Calculated properties

1. TiNb2Mo3 in Cmm2, (010) surface, 11.3 Å film: r2SCAN meta-GGA surface formation energy 2.56 J m⁻²
2. Ge$_{13}$Si in R3, rhombohedral, aluminum substituting for germanium (site 5 of 5), 1 out of 52: vdW-DF-cx (remark: doubtful: it includes the strain energy of another functional's geometry) substitution energy E$_{sub}$ 0.23 eV
3. PdAl$_{2}$ in Fm$\bar{3}$m, cubic, lead substituting for palladium, 1 out of 16: r2SCAN meta-GGA unit-cell parameter a 5.942 angstrom, ⟨d⟩ from the doped site to its 8 NNs 2.831 angstrom, relative change in volume per atom 2.069 %
4. CaLa$_{5}$S$_{8}$ in I$\bar{4}$, tetragonal, gadolinium substituting for lanthanum (site 1 of 2), 1 out of 10: PBEsol+U density of states N(E) averaged over approximately E$_{F}$ ± 0.4 eV 0.499 states/eV per atom, spin polarisation near the Fermi level 4.45 %, net spin magnetic moment per cell 7.501 μB, largest atomic spin magnetic moment 6.934 μB
5. Ir$_{4}$Ni$_{5}$ in I4/mmm, tetragonal, neutral nickel vacancy (next to 6 Ir and 6 Ni), Ni-rich limit, 27-atom supercell: AM05 (remark: doubtful: it includes the strain energy of another functional's geometry) ΔE$_{f}$ 1.89 eV
6. ScInO$_{3}$ in R3, rhombohedral, tin substituting for indium (site 1 of 2), 1 out of 8: r²SCAN+rVV10 (remark: doubtful: it includes the strain energy of another functional's geometry) substitution energy E$_{sub}$ 1.60 eV
7. 3C-GeC: r2SCAN meta-GGA mass density 5.888 g/cc, average nearest-neighbor distance ⟨d$_{NN}$⟩ 1.979 angstrom, mean interatomic distance between carbon and its 4 nearest neighbouring atoms 1.979 angstrom, mean interatomic distance between germanium and its 4 nearest neighbouring atoms 1.979 angstrom
8. Hf$_{2}$CuZn$_{6}$ in P$\bar{3}$m1, trigonal: PET-OMat-S (machine-learned potential) C$_{44}$ 29.70 GPa, Voigt-Reuss-Hill Poisson ratio ν$_{VRH}$ 0.385, polycrystalline longitudinal elastic wave velocity v$_{l}$ 3.790 km/s, S-wave velocity of the polycrystalline material 1.641 km/s, θ$_{D}$^el 219.7 K
9. BaTlO$_{6}$I in P312, trigonal, fluorine substituting for oxygen, 1 out of 18: HSE06 hybrid DFT computed width of the largest electronic gap close to E$_{F}$ 1.497 eV, computed HOMO-LUMO gap 1.497 eV, net spin magnetic moment per cell 1 μB, largest atomic spin magnetic moment 0.229 μB
10. MgMn$_{2}$O$_{8}$, tungsten substituting for manganese in a sheet, 1 out of 6: r²SCAN+rVV10 net spin magnetic moment per cell 1 μB
11. Cr2TiHf2N5 in Imm2: SevenNet-0 (machine-learned potential) K$_{0}$ 243 GPa
12. B-V$_{2}$O$_{5}$ in C2/c, monoclinic: HSE06 hybrid DFT unit-cell parameter a 11.77 angstrom, b-axis length 4.642 angstrom, unit-cell edge length c 5.388 angstrom [lab value: a = 11.972, b = 4.702, c = 5.325 Å (powder, X-ray diffraction, on the paper's own axes)]
13. Ti8PdSi2Sb4 in C2, neutral Si interstitial, 30-atom cell, from the pure elements: r2SCAN meta-GGA ΔE$_{f}$ 1.41 eV
14. Ca$_{5}$As$_{3}$ in P6$_{3}$/mcm, hexagonal, silicon substituting for arsenic, Si doping level: 8.33%: DFT (PBEsol) density of states N(E) averaged over approximately E$_{F}$ ± 0.4 eV 0.269 states/eV per atom
15. Sc3CoIn3Ge2 in P-62m, (10-10) surface, 6.1 Å film: HSE06 hybrid DFT electron work function 3.88 eV
16. Ta$_{2}$W$_{2}$S$_{7}$Te in P3m1, trigonal, niobium substituting for tungsten (next to 3 S and 3 Te), 1 out of 8: rVV10 substitution energy E$_{sub}$ -0.87 eV